AgMnF5 (P-1) / r²SCAN+U / maximum on-site magnetic moment: 2.93 μB / volume magnetization μ0M: 0.36 T / magnitude of the spin polarisation of the Fermi-level density of states: 100 % / magnetic energy difference ΔE = E_other − EFM (lowest-energy other order): 26 meV per magnetic atom
monoclinic AlPO₄ (C2, monoclinic), temperature: 1200 / PET-MAD corrected by r²SCAN, by heating in classical dynamics / transition temperature Ttr for the first symmetry change of the mean structure (MD, DFT-corrected interatomic potential): 112 K
Zr4W3 (P6/mmm) / DFT-PBE / B0: 157 GPa
KTiF4 (P21/m) / r²SCAN+U / heat of formation: -3.55 eV/atom
Mn4PdPt (P4/mmm) / DFT-r2SCAN / maximum on-site magnetic moment: 3.95 μB / volume magnetization μ0M: 0.00 T / magnitude of the spin polarisation of the Fermi-level density of states: 0.0 % / magnetic energy difference ΔE = E_other − EFM (lowest-energy other order): -294.5 meV per magnetic atom
trigonal Co₇Mo₉N₁₆ (P3̄m1, trigonal) / DFT-r2SCAN / average volume per atom: 9.6 Å³/atom
tetragonal K₂CaSiO₄ (I4̄, tetragonal) / DFT-r2SCAN / ρ: 2.65 g/cc / signed distance to the hull of all other phases (positive above): 43 meV per atom / crystal binding energy relative to isolated atoms: 5.15 eV/atom
trigonal Mn₂F₃ (P3̄m1, trigonal) / r²SCAN+U / ρ: 4.13 g/cc / signed distance to the hull of all other phases (positive above): 158 meV per atom
monoclinic PbGeS₃ (P2₁/c, monoclinic) / DFT-r2SCAN / ρ: 4.59 g/cc / signed distance to the hull of all other phases (positive above): 15 meV per atom / crystal binding energy relative to isolated atoms: 3.64 eV/atom [experiment: density 5.05 g/cm³ (monoclinic)]
tetragonal Ba₂RhIrN₂ (P4₂/mnm, tetragonal) / r²SCAN+rVV10 / magnetization M: 0.00 μB/atom
LuOCl (Pmmn) / rev-vdW-DF2 / heat of formation: -3.17 eV/atom [experiment: LuOCl (R-3m): formation enthalpy -976.9 kJ/mol (powder, average of published experimental values)]
MnRu2O6 (P63/mcm) / r²SCAN+U / ρ: 5.66 g/cc / signed distance to the hull of all other phases (positive above): 129 meV per atom